[GGA-PBEsol] TaN (tantalum nitride) (No. 189), (0001) plane strained biaxially by +1.5%: volume = 12 Å³ per atom [measured: unstrained TaN (P-62m): volume 11.34 Å³/atom (diffraction)]
[GW (G₀W₀@PBEsol)] WSTe (No. 160), pressurized to 2 GPa: calculated band gap = 0.7 eV
[PET-OMat-S (machine-learned potential)] SrMnSbF (No. 129), uniaxial [001] strain of +3%: volume = 19 Å³ per atom
[PW91] GaS (gallium(II) sulfide), nanosheet, +1.6% uniaxial strain along the shortest lattice vector, other dimensions fixed: electron affinity = 4.3 eV